Calculated properties

Compound; Space group; Case; Theory; Average volume per atom [A^3/atom]; measured
zirconium disulfide; P-3m1; -; PBE+D3(BJ); 21.8; -
RuCoIrSi6; Imm2; -; r²SCAN; 14.0; -
HfZrNb2N4; P2/m; +1.6% (001) biaxial strain; PET-OMat-S (machine-learned potential); 11.6; -
CdZnTe2; Pmm2; +1% (001) biaxial strain; GGA-PBE; 33.0; -
FeCoPtNi; Pmmm; -; PET-OMat-S (machine-learned potential); 12.4; -
VW; I4_1/amd; -; MACE-MPA-0 (machine-learned potential); 15.0; -
wurtzite mercury telluride; -; -; DFT-LDA; 33.6; HgTe (F-43m): volume = 33.70 Å³/atom (diffraction)
Ru4Ir; P-3m1; -; r2SCAN+rVV10; 13.6; -
Ga2AlP3; P3m1; -; r²SCAN; 20.6; -
marcasite-type RuAs2; Pnnm; -0.75% uniaxial strain along [010]; r²SCAN; 16.8; unstrained RuAs2 (Pnnm): volume = 16.61 Å³/atom (diffraction)
Ba2NBr; R-3m; -; PBE+D3(BJ); 29.1; -
Sr2Co2O5; P4/mmm; non-spin-polarized; GGA-PBEsol; 11.6; Sr2Co2O5 (Ima2): volume = 13.36 Å³/atom (diffraction)
lanthanum aluminate; Imma; +3.6% (001) biaxial strain; GGA-PBEsol; 11.4; unstrained LaAlO3 (Pm-3m): volume = 11.08 Å³/atom (diffraction)
In2GaAs3; I-4m2; -1.5% (001) biaxial strain; GGA-PBEsol; 25.9; -
Fe7Pt8Pd; Cmmm; -; SevenNet-0 (machine-learned potential); 14.0; -
MoNbN2; P3m1; -; DFT-LDA; 12.1; -